{"formula": "Ag", "sg": "Fm-3m", "xc": "r2SCAN", "volume per atom [A^3/atom]": 17.3, "experiment": "volume = 17.06 Å³/atom (diffraction)"}
{"formula": "ordered Sc0.6Al0.4N (110)", "sg": "I4/mmm", "case": "4.3 Å thick layer", "xc": "PBEsol", "avg. NN distance rNN [Å]": 2.046, "extent of the slab's atomic coordinates along the surface normal [Å]": 2.268, "shortest interatomic distance [Å]": 1.940}
{"formula": "SrCdZnAs2 (11-20)", "sg": "P3m1", "case": "8.6 Å thick layer", "xc": "LDA", "theoretical E_gap [eV]": 0.47}
{"formula": "CaMg2Sb2", "case": "(0001) slab, about 8 Å thick, with lead in place of the outermost magnesium", "xc": "r2SCAN", "CBM depth below vacuum [eV]": 3.06}
{"formula": "HfNbCN (110)", "sg": "P4/mmm", "case": "9.0 Å thick layer", "xc": "PBE", "remark": "doubtful", "electronic density of states near the Fermi level (within about 0.2 eV) [states/eV per atom]": 0.476}
{"formula": "rock salt HfC", "case": "Cl on the C site, sublattice concentration 1/16", "xc": "revPBE", "remark": "doubtful: it includes the strain energy of another functional's geometry", "substitution energy E_sub [eV]": 1.05}
{"formula": "CaMgF4", "sg": "Cmmm", "xc": "PBE", "ΔEf [eV per atom]": -3.66}
{"formula": "In2GaSb3", "sg": "Cm", "case": "Sn substituting for Ga, 1 in 5", "xc": "SCAN", "remark": "doubtful: it includes the strain energy of another functional's geometry", "substitution energy E_sub [eV]": 0.52}
{"formula": "NaTl-type LiCd", "sg": "Fd-3m", "case": "(111) surface, 11.5 Å film", "xc": "LDA (VWN)", "electronic density of states near the Fermi level (within about 0.2 eV) [states/eV per atom]": 0.461}
{"formula": "Zn3SSe2", "sg": "P3m1", "xc": "HSE06@PBE", "theoretical width of the largest electronic gap close to EF [eV]": 2.519, "theoretical gap between the highest occupied and lowest unoccupied levels [eV]": 2.519}
{"formula": "Ge2SiN4", "sg": "R3m", "xc": "r2SCAN", "remark": "doubtful: it includes the strain energy of another functional's geometry", "ΔEf [eV per atom]": -0.36}
{"formula": "ordered Sc0.5Al0.5N", "sg": "R-3m", "xc": "PBEsol", "volume per atom [A^3/atom]": 9.7}
{"formula": "LiAuCu", "sg": "Imma", "case": "Al on the Li site, 8.33% Al substitution", "xc": "PBE", "electronic density of states near the Fermi level (within about 0.4 eV) [states/eV per atom]": 0.313}
{"formula": "ZrTiVN3", "sg": "P3m1", "xc": "PBE", "remark": "doubtful: it includes the strain energy of another functional's geometry", "ΔEf [eV per atom]": -1.42}
{"formula": "Zn3CdTe2Se2", "sg": "Fmm2", "xc": "Stillinger-Weber (force field)", "vt (polycrystal) [km/s]": 2.267, "θD from the mean sound velocity [K]": 252.1}
{"formula": "FeCu4Al5 (101)", "sg": "P4/mmm", "case": "11.5 Å thick layer", "xc": "r2SCAN", "remark": "doubtful: it includes the strain energy of another functional's geometry", "E_surf [J m⁻²]": 1.84}
{"formula": "Mg3Au (0001)", "sg": "P63/mmc", "case": "8.5 Å thick layer", "xc": "AM05", "electron work function [eV]": 3.16}
{"formula": "Ta2W2Se7Te", "sg": "P1", "case": "I on the Se site (site 6 of 7), sublattice concentration 1/14", "xc": "optB88-vdW", "electronic density of states near the Fermi level (within about 0.4 eV) [states/eV per atom]": 0.379}
{"formula": "TaC (10-10)", "sg": "P63mc", "case": "8.8 Å thick layer", "xc": "PBEsol", "electron work function [eV]": 4.57, "experiment": "TaC (Fm-3m): work function = 3.8 eV"}
{"formula": "Ti8C5", "sg": "R-3m", "case": "N substituting for C (site 2 of 3), 1 in 10", "xc": "PBE", "lattice parameter along the a axis [Å]": 6.113, "unit cell dimension c [Å]": 14.87, "mean dopant-site bond length (CN = 6) [Å]": 2.151, "change in average atomic volume [%]": -0.681}
{"formula": "PbCdSSe", "sg": "R3m", "case": "neutral vacant Se site, 28 atoms per supercell, pure elements as reference", "xc": "optB88-vdW", "remark": "doubtful: it includes the strain energy of another functional's geometry", "defect formation enthalpy ΔHf [eV]": 2.18}
{"formula": "CsCl-type PtAl (110)", "case": "13.0 Å thick layer", "xc": "PBE", "remark": "doubtful: it includes the strain energy of another functional's geometry", "E_surf [J m⁻²]": 0.89}
{"formula": "GeSi4C", "sg": "P3m1", "case": "neutral vacant C site, periodic cell with 24 atoms", "xc": "PBE", "electronic density of states near the Fermi level (within about 0.4 eV) [states/eV per atom]": 0.154}
{"formula": "rock salt AgBr (001)", "case": "8.8 Å thick layer", "xc": "r2SCAN", "theoretical lowest direct band-gap energy E_dir [eV]": 2.806, "experiment": "bulk AgBr (phase not stated): smallest direct gap = 4.44 eV (4.2 K, exciton peak plus binding energy, optical absorption)"}